Relaxed structures from a DFT study of interstitial Si in BN (F-43m)

They can include metastable forms and reference structures, such as a clean host or a free molecule. Learned potentials proposed many of the starting structures, and made any amorphous part.

A periodic cell (B64N64Si, charge +2), relaxed in r2SCAN with forces of up to 0.59 eV/Å left:
129
Lattice="-7.2194 0 7.2194 0 7.2194 7.2194 -7.2194 7.2194 0" pbc="T T T"
B -3.608 1.818 1.819
B -5.388 3.604 1.811
B -7.176 5.355 1.865
B -9.035 7.182 1.994
N -2.688 2.705 2.7
N -4.49 4.514 2.703
N -6.299 6.315 2.71
N -8.105 8.121 2.721
B -5.385 1.814 3.598
B -7.193 3.614 3.606
B -3.593 3.613 3.607
B -9.007 5.397 3.646
B -5.388 5.409 3.616
B -10.822 7.218 3.634
B -7.195 7.214 3.631
B -9.016 9.034 3.626
N -4.488 2.712 4.505
N -6.292 4.517 4.508
N -2.688 4.517 4.513
N -8.104 6.315 4.515
N -4.489 6.321 4.514
N -9.913 8.124 4.513
N -6.303 8.12 4.511
N -8.11 9.926 4.511
B -7.172 1.872 5.349
B -9.004 3.63 5.398
B -5.386 3.622 5.405
B -10.808 5.414 5.416
B -7.201 5.416 5.415
B -3.608 5.401 5.402
B -12.58 7.226 5.37
B -9.009 7.22 5.42
B -5.414 7.216 5.407
B -10.809 9.028 5.41
B -7.208 9.021 5.417
B -9.016 10.812 5.405
N -2.629 6.383 6.234
N -6.286 2.726 6.303
N -8.103 4.518 6.309
N -4.487 4.521 6.322
N -9.912 6.318 6.314
N -6.306 6.317 6.311
N -11.715 8.125 6.311
N -8.107 8.121 6.315
N -4.512 8.124 6.313
N -9.913 9.923 6.312
N -6.303 9.925 6.316
N -8.105 11.716 6.317
Si -7.176 0.041 7.178
B -8.998 1.923 7.169
B -10.81 3.619 7.212
B -7.193 3.63 7.212
B -12.586 5.386 7.217
B -9.007 5.419 7.217
B -5.433 5.402 7.218
B -10.807 7.221 7.218
B -7.209 7.219 7.219
B -3.784 7.196 7.241
B -9.009 9.018 7.218
B -5.414 9.032 7.223
B -12.581 9.068 7.213
B -10.823 10.804 7.221
B -7.195 10.807 7.226
B -9.034 12.44 7.261
B -2.215 6.833 7.6
N -8.09 2.731 8.11
N -9.911 4.514 8.117
N -6.307 4.51 8.119
N -11.719 6.319 8.118
N -8.107 6.318 8.118
N -4.564 6.299 8.135
N -9.912 8.122 8.119
N -6.306 8.125 8.12
N -2.625 8.2 8.056
N -11.711 9.934 8.12
N -8.103 9.92 8.122
N -4.489 9.922 8.115
N -9.929 11.668 8.141
N -6.298 11.727 8.121
N -13.461 8.198 8.176
N -8.094 13.493 8.166
B -7.201 1.848 9.049
B -9.009 3.623 9.021
B -10.807 5.416 9.023
B -7.21 5.417 9.022
B -9.007 7.221 9.02
B -5.432 7.22 9.036
B -10.809 9.022 9.024
B -7.201 9.024 9.023
B -12.62 10.835 9.027
B -9.007 10.792 9.043
B -10.818 12.635 9.022
B -12.586 7.221 9.052
N -8.111 4.513 9.924
N -9.911 6.319 9.923
N -6.307 6.317 9.926
N -11.71 8.121 9.933
N -8.103 8.127 9.918
N -4.487 8.114 9.915
N -13.526 9.937 9.935
N -9.913 9.923 9.926
N -6.292 9.929 9.92
N -11.72 11.73 9.926
N -8.106 11.718 9.938
N -9.928 13.516 9.986
B -9.009 5.418 10.816
B -10.81 7.226 10.82
B -7.193 7.227 10.809
B -12.619 9.026 10.834
B -9.004 9.041 10.809
B -14.426 10.831 10.828
B -10.817 10.829 10.828
B -12.62 12.631 10.822
N -8.09 6.327 11.707
N -9.916 8.147 11.695
N -6.285 8.134 11.711
N -11.719 9.926 11.73
N -8.095 9.954 11.703
N -13.526 11.721 11.72
N -9.913 11.73 11.732
N -11.71 13.536 11.722
B -9 7.271 12.516
B -7.201 5.39 12.591
B -10.813 9.037 12.621
B -12.619 10.824 12.632
N -8.132 8.236 13.422
N -9.917 9.961 13.51
N -11.71 11.723 13.534
N -13.459 13.479 13.458

A periodic cell (B64N64Si, charge -2), relaxed in r2SCAN with forces of up to 0.34 eV/Å left:
129
Lattice="-7.2194 0 7.2194 0 7.2194 7.2194 -7.2194 7.2194 0" pbc="T T T"
Si -0.28 0.179 0.187
B -0.289 1.528 1.531
B -5.417 3.627 1.804
B -7.233 5.39 1.856
B -9.063 7.216 1.866
N -2.712 2.709 2.708
N -4.511 4.519 2.713
N -6.312 6.33 2.72
N -8.166 8.095 2.765
B -5.415 1.805 3.626
B -7.222 3.62 3.621
B -3.616 3.61 3.611
B -9.03 5.419 3.629
B -5.412 5.428 3.617
B -10.824 7.217 3.616
B -7.223 7.238 3.622
B -9.015 9.022 3.621
N -4.51 2.716 4.516
N -6.311 4.522 4.521
N -2.727 4.507 4.506
N -8.119 6.321 4.525
N -4.51 6.327 4.52
N -9.92 8.131 4.518
N -6.315 8.131 4.519
N -8.123 9.914 4.507
B -0.212 5.204 5.219
B -7.227 1.854 5.389
B -9.029 3.626 5.421
B -5.41 3.617 5.428
B -10.818 5.422 5.422
B -7.219 5.421 5.423
B -3.608 5.42 5.422
B -9.02 7.23 5.421
B -5.416 7.234 5.418
B -12.458 7.283 5.439
B -7.219 9.032 5.41
B -10.789 9.056 5.425
B -9.054 10.788 5.413
N -6.308 2.721 6.328
N -8.118 4.525 6.321
N -4.509 4.52 6.327
N -9.911 6.329 6.328
N -6.317 6.325 6.324
N -2.703 6.328 6.328
N -8.115 8.13 6.326
N -4.52 8.132 6.319
N -11.617 8.211 6.321
N -9.926 9.927 6.324
N -6.317 9.934 6.321
N -8.216 11.622 6.311
N -12.96 6.489 6.471
B -9.054 1.856 7.222
B -10.824 3.615 7.219
B -7.22 3.62 7.24
B -9.019 5.42 7.231
B -5.415 5.416 7.236
B -10.781 7.248 7.248
B -7.216 7.227 7.23
B -3.624 7.229 7.232
B -12.573 9.046 7.248
B -9.013 9.038 7.231
B -5.417 9.036 7.224
B -10.832 10.832 7.242
B -7.226 10.834 7.21
B -9.047 12.592 7.247
B -12.466 5.445 7.277
N -8.162 2.766 8.095
N -9.92 4.519 8.131
N -6.314 4.52 8.131
N -8.115 6.326 8.13
N -4.52 6.319 8.132
N -9.895 8.144 8.144
N -6.317 8.131 8.131
N -2.761 8.128 8.13
N -8.113 9.937 8.137
N -4.521 9.94 8.127
N -11.707 9.953 8.139
N -9.953 11.714 8.142
N -6.313 11.763 8.111
N -11.621 6.322 8.208
N -13.365 8.179 8.178
N -8.263 13.379 8.323
B -9.014 3.619 9.024
B -7.217 5.409 9.033
B -12.576 7.247 9.049
B -9.013 7.23 9.04
B -5.416 7.223 9.038
B -10.822 9.041 9.044
B -7.216 9.036 9.038
B -3.627 9.028 9.03
B -9.027 10.832 9.044
B -10.792 5.425 9.056
B -12.645 10.817 9.066
B -10.846 12.63 9.052
N -8.123 4.509 9.915
N -9.924 6.324 9.928
N -6.316 6.321 9.935
N -8.113 8.136 9.938
N -4.521 8.129 9.938
N -9.924 9.939 9.94
N -6.313 9.937 9.933
N -11.727 11.747 9.945
N -11.707 8.139 9.954
N -13.477 9.971 9.97
N -8.117 11.713 9.964
N -9.967 13.528 9.962
B -9.05 5.412 10.794
B -10.832 7.24 10.834
B -7.221 7.21 10.837
B -9.026 9.042 10.835
B -12.646 9.064 10.819
B -14.398 10.788 10.79
B -10.834 10.843 10.847
B -12.639 12.637 10.851
N -8.208 6.313 11.63
N -9.952 8.14 11.715
N -11.727 9.943 11.749
N -8.116 9.964 11.713
N -13.546 11.696 11.697
N -9.92 11.742 11.743
N -11.69 13.548 11.712
N -6.307 8.117 11.756
B -9.043 7.244 12.595
B -10.843 9.048 12.634
B -12.64 10.849 12.64
N -8.249 8.315 13.377
B -14.229 13.4 13.42
N -9.963 9.96 13.531
N -11.693 11.716 13.547

A periodic cell (B64N64Si, charge -1, net moment 1 μB), relaxed in r2SCAN with forces of up to 0.31 eV/Å left:
129
Lattice="-7.2194 0 7.2194 0 7.2194 7.2194 -7.2194 7.2194 0" pbc="T T T"
B -3.624 1.821 1.805
B -5.433 3.62 1.827
B -1.818 3.616 1.799
B -3.605 5.43 1.832
B -7.217 9.044 1.84
B -7.245 5.399 1.872
B -9.079 7.224 1.885
B -5.384 7.231 1.857
N -2.718 2.716 2.702
N -4.52 4.52 2.717
N -6.319 6.326 2.739
N -8.133 8.134 2.729
B -3.611 0.006 3.606
B -5.422 1.821 3.607
B -1.81 1.811 3.613
B -7.227 3.613 3.627
B -3.623 3.623 3.607
B -9.039 5.42 3.635
B -5.415 5.422 3.625
B -7.224 7.231 3.628
B -3.608 7.228 3.622
B -5.415 9.034 3.624
N -4.511 2.729 4.507
N -6.32 4.52 4.525
N -2.731 4.511 4.501
N -8.126 6.326 4.526
N -4.513 6.326 4.526
N -9.921 8.139 4.509
N -6.319 8.132 4.525
N -8.136 9.914 4.5
B -0.193 5.189 5.198
B -5.22 0.143 5.35
B -7.212 1.83 5.403
B -3.566 1.863 5.419
B -9.031 3.62 5.425
B -5.409 3.621 5.421
B -1.852 3.573 5.415
B -10.831 5.434 5.416
B -7.223 5.423 5.426
B -3.608 5.417 5.421
B -9.029 7.237 5.422
B -5.417 7.229 5.426
B -7.229 9.038 5.419
B -3.618 9.034 5.42
N -6.311 2.719 6.324
N -8.126 4.52 6.325
N -4.512 4.522 6.326
N -9.928 6.337 6.324
N -6.321 6.326 6.325
N -2.704 6.322 6.325
N -8.125 8.134 6.325
N -4.517 8.132 6.324
N -11.61 8.255 6.309
N -9.93 9.934 6.323
N -6.328 9.944 6.319
N -8.247 11.613 6.304
B -6.771 12.979 6.344
N -12.977 6.69 6.41
B -9.05 1.836 7.22
B -10.842 3.628 7.216
B -7.22 3.615 7.226
B -9.033 5.427 7.226
B -5.415 5.422 7.228
B -12.539 5.462 7.209
B -7.224 7.232 7.228
B -3.611 7.226 7.228
B -10.806 7.259 7.238
B -9.024 9.04 7.234
B -5.425 9.043 7.224
B -12.591 9.061 7.229
B -10.826 10.838 7.234
B -7.242 10.837 7.223
B -9.034 12.615 7.231
Si -7.228 14.383 7.233
N -8.127 2.713 8.122
N -9.934 4.522 8.122
N -6.319 4.518 8.125
N -8.126 6.328 8.125
N -4.516 6.324 8.128
N -9.912 8.142 8.143
N -6.323 8.134 8.127
N -2.721 8.133 8.132
N -11.72 9.949 8.14
N -8.128 9.928 8.143
N -4.526 9.944 8.124
N -9.945 11.729 8.143
N -11.676 6.336 8.199
N -13.486 8.2 8.223
N -6.342 11.721 8.191
N -8.253 13.507 8.312
B -7.227 5.419 9.025
B -9.023 7.231 9.039
B -5.42 7.23 9.03
B -10.822 9.038 9.045
B -7.225 9.034 9.04
B -12.634 10.835 9.034
B -9.031 10.833 9.045
B -10.839 12.637 9.041
N -8.137 4.507 9.901
N -9.936 6.324 9.925
N -6.322 6.323 9.923
N -8.121 8.13 9.938
N -4.518 8.137 9.923
N -13.54 9.921 9.921
N -9.928 9.934 9.944
N -6.321 9.931 9.942
N -11.736 11.736 9.932
N -11.719 8.136 9.956
N -8.137 11.723 9.97
N -9.961 13.545 9.963
B -7.223 3.58 10.787
B -9.056 5.42 10.797
B -5.431 5.416 10.825
B -7.221 7.21 10.838
B -9.026 9.029 10.841
B -10.836 10.837 10.843
N -13.553 11.657 11.624
N -8.183 6.302 11.653
N -9.937 8.127 11.733
N -6.303 8.143 11.723
N -11.736 9.933 11.739
N -8.123 9.941 11.737
N -9.931 11.739 11.743
N -11.7 13.554 11.692
B -9.029 7.206 12.612
B -12.661 10.854 12.629
N -8.182 8.202 13.48
N -9.943 9.944 13.543
N -11.716 11.741 13.524

A periodic cell (B64N64Si, charge +3, net moment 1 μB), relaxed in r2SCAN with forces of up to 0.67 eV/Å left:
129
Lattice="-7.2194 0 7.2194 0 7.2194 7.2194 -7.2194 7.2194 0" pbc="T T T"
B -3.634 1.837 1.843
B -5.392 3.606 1.815
B -7.165 5.347 1.873
B -9.019 7.233 2.024
N -2.692 2.705 2.703
N -4.494 4.513 2.705
N -6.301 6.318 2.705
N -8.095 8.135 2.73
B -5.395 1.817 3.606
B -7.194 3.61 3.61
B -3.6 3.612 3.608
B -9.002 5.4 3.642
B -5.392 5.405 3.614
B -10.825 7.226 3.633
B -7.19 7.214 3.637
B -9.018 9.042 3.635
N -4.493 2.711 4.507
N -6.296 4.515 4.508
N -2.692 4.515 4.513
N -8.104 6.317 4.513
N -4.493 6.317 4.513
N -9.913 8.125 4.512
N -6.302 8.122 4.509
N -8.108 9.928 4.508
B -7.176 1.865 5.355
B -9.003 3.629 5.402
B -5.395 3.615 5.404
B -10.803 5.415 5.416
B -7.204 5.415 5.416
B -3.632 5.378 5.385
B -12.572 7.225 5.368
B -9.008 7.221 5.422
B -5.424 7.214 5.399
B -10.81 9.027 5.412
B -7.209 9.021 5.417
B -9.017 10.803 5.396
N -6.291 2.719 6.308
N -8.104 4.516 6.311
N -4.495 4.515 6.317
N -9.91 6.318 6.314
N -6.306 6.317 6.311
N -2.656 6.354 6.276
N -11.714 8.124 6.312
N -8.107 8.122 6.314
N -4.525 8.137 6.301
N -9.913 9.924 6.311
N -6.302 9.927 6.314
N -8.093 11.705 6.302
B -9 1.912 7.177
B -10.809 3.619 7.217
B -7.196 3.63 7.213
B -12.573 5.38 7.218
B -9.007 5.419 7.218
B -5.432 5.402 7.211
B -10.803 7.221 7.218
B -7.212 7.219 7.219
B -3.818 7.234 7.209
Si -14.351 7.261 7.176
B -9.009 9.016 7.217
B -5.424 9.04 7.225
B -12.573 9.07 7.213
B -10.824 10.806 7.213
B -7.189 10.8 7.225
B -9.014 12.41 7.208
B -2.204 6.843 7.59
N -8.098 2.722 8.115
N -9.911 4.513 8.119
N -6.304 4.513 8.118
N -11.714 6.317 8.119
N -8.107 6.318 8.118
N -4.541 6.313 8.124
N -9.91 8.122 8.119
N -6.307 8.127 8.12
N -2.657 8.16 8.084
N -11.705 9.939 8.118
N -8.104 9.922 8.12
N -4.493 9.924 8.119
N -9.919 11.69 8.123
N -6.301 11.732 8.119
N -8.133 13.51 8.146
N -13.45 8.197 8.186
B -9.012 3.626 9.024
B -10.805 5.414 9.025
B -7.211 5.418 9.02
B -9.007 7.22 9.019
B -5.433 7.228 9.037
B -10.804 9.022 9.022
B -7.204 9.023 9.025
B -12.617 10.838 9.023
B -9.002 10.796 9.039
B -10.824 12.63 9.028
B -12.573 7.22 9.058
B -14.413 9.073 9.052
N -8.11 4.513 9.924
N -9.911 6.318 9.923
N -6.304 6.319 9.924
N -11.703 8.121 9.936
N -8.104 8.126 9.921
N -4.495 8.121 9.922
N -13.521 9.94 9.934
N -9.909 9.926 9.923
N -6.296 9.929 9.922
N -11.713 11.736 9.919
N -8.105 11.724 9.932
N -9.92 13.533 9.964
B -9.012 5.415 10.813
B -10.808 7.221 10.82
B -7.196 7.227 10.809
B -12.614 9.027 10.832
B -9.002 9.037 10.81
B -14.423 10.834 10.824
B -10.81 10.831 10.826
B -12.617 12.635 10.819
N -8.097 6.322 11.715
N -9.916 8.136 11.707
N -6.292 8.129 11.718
N -11.714 9.929 11.726
N -8.099 9.947 11.709
N -13.52 11.722 11.716
N -9.909 11.732 11.729
N -11.705 13.537 11.717
B -9 7.262 12.527
B -10.813 9.041 12.617
B -12.614 10.825 12.63
B -14.411 12.605 12.584
N -8.141 8.21 13.447
N -9.917 9.949 13.521
N -11.703 11.72 13.534
N -13.448 13.469 13.458

A periodic cell (B64N64Si, charge +2), relaxed in r2SCAN with forces of up to 0.39 eV/Å left:
129
Lattice="-7.2194 0 7.2194 0 7.2194 7.2194 -7.2194 7.2194 0" pbc="T T T"
B -1.8 0.125 1.796
Si -7.16 5.367 1.838
N -2.704 2.702 2.687
N -4.505 4.503 2.69
N -8.118 8.137 2.705
N -6.241 6.375 2.782
B -1.811 1.819 3.607
B -3.6 3.6 3.595
B -0.012 3.607 3.596
B -5.37 5.401 3.64
B -7.219 7.245 3.643
B -5.424 9.02 3.603
B -7.183 3.545 3.659
N -4.496 2.698 4.498
N -6.293 4.497 4.516
N -2.709 4.512 4.483
N -8.122 6.302 4.499
N -4.511 6.316 4.496
N -9.924 8.103 4.482
N -6.327 8.128 4.513
N -8.132 9.929 4.503
B -7.195 1.805 5.4
B -3.605 1.798 5.404
B -5.383 3.598 5.418
B -1.823 3.613 5.392
B -7.21 5.399 5.414
B -3.613 5.426 5.359
B -9.028 7.208 5.408
B -5.42 7.217 5.408
B -7.232 9.023 5.408
B -5.429 10.825 5.402
N -2.741 6.448 6.123
N -6.296 2.704 6.304
N -8.116 4.502 6.302
N -4.471 4.517 6.321
N -9.924 6.307 6.299
N -6.315 6.306 6.3
N -11.721 8.114 6.298
N -8.126 8.11 6.301
N -4.527 8.131 6.301
N -9.919 9.919 6.308
N -6.342 9.926 6.3
N -8.15 11.776 6.279
B -1.827 5.655 6.863
B -7.17 0.051 7.135
B -5.402 1.801 7.204
B -7.21 3.603 7.204
B -9.019 5.407 7.206
B -5.419 5.398 7.197
B -10.82 7.213 7.202
B -7.221 7.207 7.205
B -3.615 7.231 7.168
B -9.027 9.003 7.208
B -5.425 9.019 7.204
B -10.825 10.785 7.23
B -7.251 10.807 7.188
N -6.244 11.65 8.036
N -8.116 2.703 8.101
N -9.924 4.505 8.102
N -6.315 4.499 8.104
N -11.729 6.309 8.104
N -8.119 6.307 8.104
N -4.519 6.291 8.093
N -13.531 8.121 8.1
N -9.927 8.109 8.109
N -6.313 8.11 8.104
N -2.699 8.132 8.088
N -11.741 9.898 8.118
N -8.127 9.902 8.125
N -4.497 9.908 8.101
N -8.072 13.623 8.115
N -9.998 11.494 8.342
B -9.408 12.774 8.312
B -7.213 1.816 9.005
B -9.02 3.608 9.006
B -5.439 3.581 9.013
B -10.818 5.407 9.007
B -7.219 5.406 9.005
B -12.599 7.243 9.007
B -9.019 7.208 9.007
B -5.421 7.21 9.004
B -10.834 8.993 9.026
B -7.209 8.998 9.013
B -3.604 9.025 9.003
B -5.367 10.777 9.015
B -3.775 5.346 9.059
B -9.057 10.664 9.121
N -9.879 13.469 9.832
N -8.121 4.506 9.905
N -9.927 6.312 9.905
N -6.312 6.309 9.904
N -11.734 8.117 9.913
N -8.112 8.11 9.909
N -4.499 8.107 9.898
N -13.547 9.915 9.916
N -6.298 9.905 9.915
N -9.94 9.842 9.98
N -8.156 11.616 10.014
N -11.784 11.7 9.957
B -9.02 5.413 10.798
B -5.441 5.406 10.83
B -10.826 7.218 10.806
B -7.206 7.216 10.799
B -3.637 7.238 10.819
B -9.02 8.993 10.832
B -5.398 9.012 10.821
B -10.844 10.792 10.847
B -9.025 12.588 10.87
N -8.112 6.328 11.685
N -9.929 8.142 11.69
N -6.298 8.115 11.709
N -11.749 9.918 11.73
N -8.105 9.9 11.736
N -13.549 11.73 11.719
N -9.934 11.715 11.726
N -11.718 13.527 11.699
B -9.02 7.281 12.525
B -7.215 5.424 12.588
B -5.395 7.224 12.607
B -10.835 9.025 12.618
B -9.013 10.814 12.632
B -10.822 12.625 12.62
N -8.106 8.136 13.496
N -9.924 9.922 13.515
N -11.721 11.725 13.507
N -13.522 13.535 13.503
B -9.011 9.041 14.406
B -10.818 10.824 14.421
B -12.592 12.632 14.385

A periodic cell (B64N64Si), relaxed in r2SCAN with forces of up to 0.44 eV/Å left:
129
Lattice="-7.2194 0 7.2194 0 7.2194 7.2194 -7.2194 7.2194 0" pbc="T T T"
B -1.78 1.869 0.144
B -7.14 7.224 0.139
B -5.393 3.611 1.783
B -7.207 5.417 1.789
B -9.005 7.219 1.802
N -2.691 2.703 2.696
N -4.499 4.505 2.686
N -6.301 6.315 2.695
N -8.098 8.126 2.703
B -5.334 1.802 3.558
B -3.594 3.599 3.592
B -7.202 3.677 3.556
B -9.006 5.425 3.598
B -5.404 5.412 3.592
B -1.799 5.356 3.557
B -10.8 7.218 3.599
B -7.198 7.22 3.603
B -3.644 7.203 3.561
B -9.005 9.025 3.603
N -4.484 2.707 4.497
N -6.296 4.525 4.496
N -2.708 4.479 4.49
N -8.102 6.32 4.504
N -4.523 6.296 4.491
N -9.905 8.121 4.504
N -6.299 8.121 4.505
N -8.103 9.924 4.504
B -2.09 6.889 5.193
Si -7.169 1.843 5.342
B -5.364 3.641 5.408
B -9.018 3.658 5.4
B -10.809 5.417 5.407
B -7.198 5.423 5.409
B -3.644 5.358 5.408
B -0.002 5.4 5.398
B -12.571 7.204 5.403
B -9.004 7.22 5.411
B -5.401 7.211 5.403
B -10.803 9.024 5.409
B -7.2 9.024 5.409
B -3.604 9.003 5.399
B -9.013 10.821 5.403
N -8.099 4.527 6.318
N -4.508 4.497 6.311
N -2.795 6.204 6.313
N -9.906 6.319 6.311
N -6.299 6.318 6.311
N -11.7 8.125 6.317
N -8.102 8.122 6.31
N -4.497 8.113 6.307
N -9.907 9.924 6.312
N -6.298 9.924 6.308
N -8.111 11.726 6.307
N -6.205 2.8 6.366
B -10.806 3.606 7.206
B -12.62 5.417 7.206
B -9.007 5.421 7.22
B -5.396 5.417 7.218
B -1.801 5.403 7.205
B -10.805 7.218 7.219
B -7.201 7.22 7.216
B -3.599 7.203 7.203
B -9.004 9.023 7.216
B -5.396 9.02 7.211
B -10.807 10.827 7.218
B -7.204 10.828 7.21
B -7.192 3.653 7.255
B -12.572 9.032 7.254
N -9.91 4.51 8.108
N -6.289 4.53 8.131
N -11.715 6.314 8.107
N -8.102 6.319 8.118
N -4.495 6.314 8.116
N -9.905 8.122 8.118
N -6.299 8.12 8.114
N -2.698 8.118 8.126
N -11.695 9.934 8.132
N -8.104 9.926 8.114
N -4.49 9.924 8.102
N -9.91 11.727 8.118
N -6.301 11.734 8.102
N -8.107 13.526 8.125
N -8.096 2.78 8.194
N -13.445 8.129 8.192
B -9.003 3.631 9.04
B -10.818 5.407 9
B -7.198 5.416 9.024
B -12.593 7.222 9.04
B -9.011 7.214 9.02
B -5.393 7.214 9.013
B -10.807 9.025 9.025
B -7.202 9.023 9.018
B -3.589 9.016 9.009
B -12.606 10.837 9.033
B -9.01 10.83 9.014
B -10.809 12.634 9.02
B -14.398 9.045 9.058
N -8.105 4.498 9.907
N -9.925 6.298 9.892
N -6.295 6.308 9.911
N -11.724 8.118 9.909
N -8.103 8.12 9.928
N -4.469 8.12 9.893
N -13.504 9.938 9.941
N -9.915 9.929 9.912
N -6.293 9.933 9.905
N -11.708 11.735 9.925
N -8.104 11.758 9.89
N -9.906 13.538 9.919
B -7.212 7.196 10.82
B -12.61 9.024 10.83
B -9.022 9.012 10.822
B -14.418 10.832 10.829
B -10.811 10.83 10.826
B -12.613 12.632 10.825
N -8.128 6.185 11.633
N -10.033 8.098 11.637
N -6.149 8.068 11.632
N -8.152 10.089 11.627
N -11.711 9.93 11.731
N -13.513 11.73 11.729
N -9.919 11.751 11.725
N -11.695 13.525 11.725
B -12.614 10.829 12.629
B -8.397 7.873 12.823
N -9.88 9.911 13.524
N -11.711 11.732 13.526
N -13.534 13.562 13.525
N -7.908 8.319 14

A periodic cell (B64N64Si, charge +2), relaxed in r2SCAN with forces of up to 0.47 eV/Å left:
129
Lattice="-7.2194 0 7.2194 0 7.2194 7.2194 -7.2194 7.2194 0" pbc="T T T"
B -1.816 1.873 0.14
B -7.132 7.188 0.14
B -3.603 1.823 1.835
B -5.389 3.616 1.796
B -7.181 5.402 1.836
B -9.001 7.222 1.851
N -2.69 2.722 2.717
N -4.49 4.515 2.699
N -6.283 6.316 2.717
N -8.094 8.13 2.719
B -5.369 1.816 3.582
B -7.188 3.636 3.581
B -3.59 3.621 3.608
B -9 5.42 3.617
B -5.384 5.416 3.607
B -10.805 7.224 3.618
B -7.19 7.222 3.619
B -9.002 9.034 3.619
N -4.493 2.715 4.512
N -6.29 4.512 4.512
N -2.676 4.534 4.502
N -8.097 6.318 4.511
N -4.471 6.33 4.502
N -9.906 8.128 4.511
N -6.287 8.127 4.509
N -8.098 9.938 4.509
Si -7.204 1.799 5.447
B -9.036 3.638 5.414
B -5.355 3.65 5.417
B -10.809 5.415 5.411
B -7.194 5.423 5.411
B -3.577 5.427 5.418
B -12.586 7.188 5.414
B -9 7.224 5.411
B -5.386 7.224 5.407
B -10.801 9.03 5.411
B -7.194 9.03 5.409
B -9 10.838 5.408
B -1.775 7.23 6.117
N -8.1 4.51 6.308
N -4.469 4.536 6.312
N -9.906 6.318 6.306
N -6.286 6.321 6.307
N -11.714 8.124 6.309
N -8.097 8.127 6.306
N -4.47 8.119 6.309
N -9.903 9.938 6.307
N -6.29 9.934 6.304
N -8.105 11.753 6.31
N -6.231 2.774 6.379
N -2.735 6.269 6.504
B -10.818 3.611 7.215
B -12.613 5.406 7.215
B -9.008 5.418 7.207
B -5.389 5.429 7.218
B -10.805 7.216 7.207
B -7.193 7.226 7.202
B -8.998 9.031 7.202
B -5.389 9.037 7.208
B -10.795 10.835 7.218
B -7.188 10.835 7.21
B -7.197 3.655 7.255
B -3.643 7.238 7.305
B -12.571 9.026 7.255
B -8.987 12.581 7.305
N -9.909 4.506 8.102
N -6.286 4.526 8.118
N -11.718 6.315 8.102
N -8.096 6.316 8.097
N -4.507 6.323 8.146
N -9.908 8.128 8.098
N -6.284 8.13 8.101
N -11.699 9.938 8.117
N -8.095 9.939 8.101
N -4.49 9.931 8.119
N -9.9 11.718 8.146
N -6.293 11.734 8.12
N -8.098 2.746 8.161
N -13.479 8.126 8.161
N -2.709 8.143 8.181
N -8.08 13.515 8.182
B -9.008 3.62 9.028
B -10.82 5.404 8.987
B -7.191 5.412 8.995
B -12.604 7.217 9.027
B -9.007 7.217 8.972
B -5.389 7.228 9.013
B -10.813 9.034 8.995
B -7.184 9.04 8.982
B -12.607 10.836 9.027
B -8.997 10.835 9.012
B -10.808 12.635 9.041
B -14.407 9.037 9.055
N -8.099 4.492 9.885
N -9.92 6.304 9.864
N -6.268 6.307 9.872
N -11.733 8.126 9.885
N -8.088 8.135 9.865
N -4.492 8.131 9.929
N -13.508 9.936 9.93
N -6.294 9.93 9.918
N -9.917 9.956 9.872
N -11.71 11.734 9.926
N -8.094 11.732 9.929
N -9.906 13.538 9.939
B -9.011 5.355 10.725
B -10.869 7.214 10.723
B -7.147 7.189 10.695
B -9.034 9.077 10.694
B -12.615 9.027 10.822
B -14.417 10.829 10.823
B -10.812 10.839 10.819
B -12.605 12.631 10.82
N -8.046 6.247 11.508
N -9.98 8.181 11.506
N -6.266 8.05 11.668
N -11.706 9.929 11.721
N -8.173 9.958 11.669
N -13.515 11.738 11.722
N -9.914 11.737 11.73
N -11.706 13.529 11.73
B -9.012 7.217 11.912
B -7.199 5.411 12.611
B -10.814 9.027 12.609
B -12.611 10.832 12.626
N -9.892 9.907 13.533
N -11.712 11.73 13.527
N -13.535 13.549 13.534
N -8.072 8.149 13.852
